Calculated properties

NaZnSb (1 0 0) in P4/nmm, 11.0 Å thick film / DFT-LDA / vacuum work function 3.84 eV
Nb$_4$AsP$_3$ in Cc, Se at the P position (SeP) (site 2 of 3), substitution level 1/12 / PET-OMat-S (machine-learned potential) / ΔE$_{sub}$ 0.50 eV
HfZrAs$_4$ (1 0 0) in Pmn2$_1$, 5.5 Å thick film / vdW-DF-C09 (remark: doubtful: it includes the strain energy of another functional's geometry) / surface energy per unit area 1.58 J m⁻²
Ga$_3$PAsSb (11-20) in P3m1, 6.2 Å thick film / DFT (PBE) / IP 4.99 eV
Pt$_3$ZnSO$_5$ in Pm / DFT (PBE) / atomic volume 12.7 Å3/atom
GaBAl$_4$N$_6$ in Cm / r2SCAN meta-GGA (remark: doubtful: it includes the strain energy of another functional's geometry) / ΔE$_{mix}$ vs. Cm GaAl$_2$N$_3$ and Cm BAl$_2$N$_3$ 59.06 meV/atom
B-type Sc2O3 in C2/m, (100) surface, 10.8 Å film / DFT (PBE) / CBM depth below vacuum 2.31 eV
thortveitite (Sc2Si2O7) in C2/m, (110) surface, 5.1 Å film / DFT (PBEsol) / CBM depth below vacuum 3.31 eV
Mg$_4$GaBi in R-3m, Ag at the Mg position (AgMg) (10-fold site), substitution level 1/16 / DFT (PBE) / average DOS within approximately ±0.4 eV of the Fermi level 0.179 states/eV per atom
Ni (0 0 1) in Fm-3m, 10.6 Å thick film / DFT (PBEsol) (remark: doubtful) / Fermi-level density of states 1.785 states/eV per atom
WP$_2$ (0 1 0) in Cmc2$_1$, 22.3 Å thick film / DFT (PBE) / theoretical E$_g$ 0.00 eV [experiment: bulk WP2 (Cmc21): band gap = 0 eV (a metal, no gap)]
InAlSe$_3$ (11-20) in R3c, 6.6 Å thick film / PET-OMat-S+D3(BJ) (machine-learned potential) / surface energy per unit area 0.52 J m⁻²